Calculations on SrCu2O3 [Cmmm, orthorhombic] with PBEsol yield an average volume per atom of 13.0 Å³ per atom.
Calculations on TiCr2CN2 [P3m1, trigonal] with PBEsol yield a lowest optical-branch frequency at the BZ center (negative for an imaginary mode) of 212.1 cm⁻¹.
With HSE12s, we obtain for HfGe [P63/mmc] (started as wurtzite) a calculated bandgap energy of 0.00 eV. As measured, HfGe (Pnma) has a band gap of 0 eV (metallic, no gap).
Calculations on LuAlCl6 [C2, monoclinic] with HSE06+D3 yield a unit cell dimension a of 6.372 Å, a lattice constant b of 11.04 Å, a c-axis lattice parameter of 6.412 Å, a calculated density of 3.235 g cm⁻³, a mean distance to the closest neighbouring atom of 2.364 Å and a cell angle beta (conventional cell) of 109.3 deg.
Calculations on O1-NiO2 [P-3m1, trigonal] (under uniaxial strain of -0.75% in the [1-100] direction) with DSH yield a calculated bandgap energy of 2.54 eV.
Calculations on NbW3 [Immm, orthorhombic] (pressure: 6 GPa) with HSE06 (remark: without LO-TO splitting) yield a maximum zone-center phonon frequency (no LO-TO splitting) of 279 cm⁻¹.
Calculations on AgSn2 [C2/m, monoclinic] with r2SCAN yield a D(E) averaged from about 0.2 eV below to about 0.2 eV above EF of 0.388 states/eV per atom.
With HSE06, we obtain for Ba2Sb [I4/mmm] a calculated bandgap energy of 0.00 eV.
With PBEsol, we obtain for CaYSe2 [P4/mmm, tetragonal] a formation energy of -1.94 eV atom⁻¹.
Calculations on Ca2Au3Si [R-3m, rhombohedral] with PET-MAD-S 1.6 (machine-learned potential) yield a Hill shear modulus of 31.28 GPa, an E_Hill of 82.49 GPa, an elastic stiffness coefficient c11 of 132.1 GPa, an elastic stiffness coefficient c12 of 64.64 GPa, an elastic stiffness coefficient c13 of 45.50 GPa and an elastic stiffness coefficient c33 of 113.0 GPa.
Calculations on MgAu2ZnSn [P3m1, trigonal] with r²SCAN+SOC (remark: doubtful) yield a D(E) averaged from about 0.2 eV below to about 0.2 eV above EF of 0.229 states/eV per atom.
With PET-OMAD-S (machine-learned potential), we obtain for KNa2P [Pmmn, orthorhombic] (ε_biax = +1.5% in the (001) plane, all other strains zero) (remark: without LO-TO splitting) a maximum zone-center phonon frequency (no LO-TO splitting) of 223 cm⁻¹.